Computed values

r2SCANh gives MnZrO3 in R3c a site magnetic moment (max.) of 4.15 μ_B, a μ0M of 0.00 T and an energetic preference for ferromagnetism over the lowest-lying alternative ordering of -34 meV per magnetic atom.
r2SCAN+rVV10 gives Cu2MnV3S8 in R3m a site magnetic moment (max.) of 3.37 μ_B, a μ0M of 0.40 T, a magnitude of the spin polarization at the Fermi level of 96 % and an energetic preference for ferromagnetism over the lowest-lying alternative ordering of 28.5 meV per magnetic atom.
r²SCAN gives Al3O5 in C2/m a site magnetic moment (max.) of 0.56 μ_B, a μ0M of 0.00 T and an energetic preference for ferromagnetism over the lowest-lying alternative ordering of -28 meV per magnetic atom.
r²SCAN gives Li2RhO3 in C2/m (remark: the magnetic order is undecided) a site magnetic moment (max.) of 0.55 μ_B, a μ0M of 0.22 T, a magnitude of the spin polarization at the Fermi level of 100 % and an energetic preference for ferromagnetism over the lowest-lying alternative ordering of 2 meV per magnetic atom.
r2SCANh gives Na2SnOsO6 in P2_1/c a site magnetic moment (max.) of 0.90 μ_B, a μ0M of 0.21 T and an energetic preference for ferromagnetism over the lowest-lying alternative ordering of 11 meV per magnetic atom.
r2SCAN+rVV10 gives FeScGeSe5 in P-1 a site magnetic moment (max.) of 3.30 μ_B, a μ0M of 0.00 T and an energetic preference for ferromagnetism over the lowest-lying alternative ordering of -328 meV per magnetic atom.
r²SCAN gives NiAl2TiO6 in R3 (remark: the magnetic order is undecided) a site magnetic moment (max.) of 1.63 μ_B, a μ0M of 0.25 T and an energetic preference for ferromagnetism over the lowest-lying alternative ordering of 0.0 meV per magnetic atom.
r²SCAN gives Fe4Co8Al3P in P4/mmm a site magnetic moment (max.) of 3.07 μ_B, a μ0M of 1.42 T, a magnitude of the spin polarization at the Fermi level of 100 % and an energetic preference for ferromagnetism over the lowest-lying alternative ordering of 81 meV per magnetic atom.
r2SCAN+U predicts that Rb4AgCuTiF12 in I4_1md has a site magnetic moment (max.) of 0.79 μ_B, a μ0M of 0.00 T and an energetic preference for ferromagnetism over the lowest-lying alternative ordering of -42 meV per magnetic atom.
r2SCAN+U+rVV10 gives Cu2O(SeO4) in C2/c a site magnetic moment (max.) of 0.69 μ_B, a μ0M of 0.00 T and an energetic preference for ferromagnetism over the lowest-lying alternative ordering of -11 meV per magnetic atom.
PBEsol gives TiFe2 in Fd-3m a site magnetic moment (max.) of 1.43 μ_B, a μ0M of 0.72 T, a magnitude of the spin polarization at the Fermi level of 14 % and an energetic preference for ferromagnetism over the lowest-lying alternative ordering of 6 meV per magnetic atom. When TiFe2 (P63/mmc) is measured, the ordered moment is 1.4 μB (for Fe, the largest, on the 6h site, at 4 K).
r²SCAN predicts that NaMn3CrSe5 in Ama2 has a site magnetic moment (max.) of 4.32 μ_B, a μ0M of 0.00 T and an energetic preference for ferromagnetism over the lowest-lying alternative ordering of -93 meV per magnetic atom.